DFT results

According to DFT (r2SCAN), Zr2TaMo3 in R-3m, no. 166 has a Fermi-level density of states g(E_F) in the presence of SOC of 0.61 per eV per atom. According to DFT (r2SCAN), BaZn2AlSi in Imm2 has a modulus of elasticity in shear of 43.3 GPa, a tensile modulus of 104 GPa, a negative ratio of transverse to axial strain of 0.21, a density of 5.05 g/cm3, a bulk modulus B of 59.1 GPa and a universal elastic anisotropy index of 0.46. At the DFT (r2SCAN) level, Hf2TiNi2 in Immm, no. 71 shows an orbital-resolved DOS at E_F for Hf 5d (eV⁻¹ per Hf atom) of 1.12, an orbital-resolved DOS at E_F for Ti 3d (eV⁻¹ per Ti atom) of 0.96 and an orbital-resolved DOS at E_F for Ni 3d (eV⁻¹ per Ni atom) of 0.39. According to DFT (r2SCAN), Lu5Si3C in P63/mcm, no. 193 has a silicon electric field gradient (V_zz) of 3.80 ×10²¹ V/m², a Si-site field-gradient asymmetry parameter of 0.26, a carbon electric field gradient (V_zz) of -0.90 ×10²¹ V/m² and a C-site field-gradient asymmetry parameter of 0.00. At the DFT (r2SCAN) level, CePrN2 in R-3m, no. 166 shows a cerium 5d occupation number per atom of 1.6, an occupied Ce 5d band center relative to the Fermi level of -2.85 eV, a cerium 4f occupation number per atom of 1.0, an occupied Ce 4f band center relative to the Fermi level of -1.13 eV, a praseodymium 5d occupation number per atom of 1.6 and an occupied Pr 5d band center relative to the Fermi level of -2.56 eV. Experiment gives Na0.5Li0.5Al2SiO6H (ephesite) a density of 2.9 g/cm³ (printed as specific gravity). At the DFT (r2SCAN) level, ordered Na0.5Li0.5Al2SiO6H in C2, no. 5 shows a hull distance of 0.0 meV/atom, a crystal binding energy relative to isolated atoms of 5.79 eV per atom and a density of 2.96 g/cm3. At the r²SCAN+rVV10 level, K6Sn3As5 in Pmmn, no. 59 shows a centre of gravity of the occupied As 4s states with respect to the top of the valence band of -9.91 eV, an arsenic 4p occupation number per atom of 4.1 and a centre of gravity of the occupied As 4p states with respect to the top of the valence band of -1.70 eV. According to DFT (r2SCAN), YbAg2Si2 in I4/mmm, no. 139 has an orbital-resolved DOS at E_F for Yb 5d (eV⁻¹ per Yb atom) of 0.30, an orbital-resolved DOS at E_F for Yb 4f (eV⁻¹ per Yb atom) of 1.09, an orbital-resolved DOS at E_F for Ag 4d (eV⁻¹ per Ag atom) of 0.062 and an orbital-resolved DOS at E_F for Si 3p (eV⁻¹ per Si atom) of 0.29. According to r²SCAN+rVV10, LaFe in R-3m, no. 166 has an imaginary part of the dielectric constant due to interband transitions at 0.5 eV of 85, an imaginary part of the dielectric constant due to interband transitions at 0.75 eV of 52, an imaginary part of the dielectric constant due to interband transitions at 1 eV of 42, an imaginary part of the dielectric constant due to interband transitions at 1.25 eV of 29, an imaginary part of the dielectric constant due to interband transitions at 1.5 eV of 25 and an imaginary part of the dielectric constant due to interband transitions at 2 eV of 21. At the DFT (r2SCAN) level, La2Pd3InGe4 in P-4m2, no. 115 shows a reflectivity (450 nm) of 49 %, a reflectivity (550 nm) of 52 %, a reflectivity (633 nm) of 48 % and a reflectivity (650 nm) of 47 %. According to r²SCAN+U, PuTa3O10 in Fddd, no. 70 has a ΔH_f of -3.2 eV per atom. Measurements on C10H8F2O2 (P-1) find a volume of 9.37 Å³/atom (218 K, diffraction). According to r²SCAN+rVV10, C10H8F2O2 in P-1, no. 2 has a cell volume per atom of 9 Å3/atom. According to DFT (r2SCAN), K5InMo4O16 in C2/c, no. 15 has a molybdenum 4d occupation number per atom of 3.4, a centre of gravity of the occupied Mo 4d states with respect to the top of the valence band of -3.34 eV, an oxygen 2p occupation number per atom of 4.8 and a centre of gravity of the occupied O 2p states with respect to the top of the valence band of -1.68 eV. According to DFT (r2SCAN), CrAgAu6 in P4/mmm, no. 123 has a ρλ along the worst axis of 14.7 ×10⁻¹⁶ Ω m² and a spin polarization of the current of -14 %. At the DFT (r2SCAN) level, KRaAmWO6 in F-43m, no. 216 shows a magnitude of m_s(Am) with SOC of 5.06 μB and a total spin magnetization with SOC of 5.81 μB per formula unit. According to DFT (r2SCAN), double perovskite Gd2MgIrO6 has an elastic modulus c44 of 92.9 GPa, an elastic modulus c55 of 54.6 GPa, an elastic modulus c66 of 92.1 GPa, an elastic modulus c15 of -7.8 GPa, an elastic modulus c25 of -4.6 GPa and an elastic modulus c35 of 17.1 GPa. At the r²SCAN+rVV10 level, the 237Np Mössbauer spectrum of CsCoNpS3 in Cmcm, no. 63 shows a Np isomer shift δ (vs. NpAl2) of 2 mm/s. At the DFT (r2SCAN) level, NbPtGa in P-6m2, no. 187 shows a magnitude of C_Q(Ga) of 26.5 MHz and a highest pure quadrupole resonance frequency of gallium of 13.3 MHz. At the DFT (r2SCAN) level, Ho3Pt in Pnma, no. 62 shows an average QTAIM atomic volume of Ho of 23.8 Å³ and an average QTAIM atomic volume of Pt of 35.9 Å³. At the r²SCAN+rVV10 level, C32H22Cd2N6O14 in P-1 shows a bulk/shear modulus ratio of 2.29, a longitudinal wave velocity of 3.65 km s⁻¹, a speed of sound (transverse waves) of 1.91 km s⁻¹, an average elastic wave velocity v_m of 2.14 km s⁻¹, a θ_D of 290 K and a glass limit of κ_lat of 0.86 W m-1 K-1. At the DFT (r2SCAN) level, NiPdPt2 in P4/mmm shows a ρλ along the worst axis of 8.99 ×10⁻¹⁶ Ω m² and a spin polarization of the current of 10 %. At the DFT (r2SCAN) level, Ni5Al in P-62m, no. 189 shows an electronic density of states at the Fermi level N(E_F) of 1.02 per eV per atom. At the r²SCAN+rVV10 level, Au3HfTe4 in P-43m shows a hafnium electric field gradient (V_zz) of 0.00 ×10²¹ V/m², a tellurium electric field gradient (V_zz) of -22.7 ×10²¹ V/m² and a Te-site field-gradient asymmetry parameter of 0.00. At the DFT (r2SCAN) level, Sc3Au2Zn7 in R-3m, no. 166 shows a scandium 3d occupation number per atom of 2.1, an occupied Sc 3d band center relative to the Fermi level of -1.63 eV, a gold 5d occupation number per atom of 9.7, an occupied Au 5d band center relative to the Fermi level of -5.11 eV, a zinc 3d occupation number per atom of 10 and an occupied Zn 3d band center relative to the Fermi level of -7.57 eV.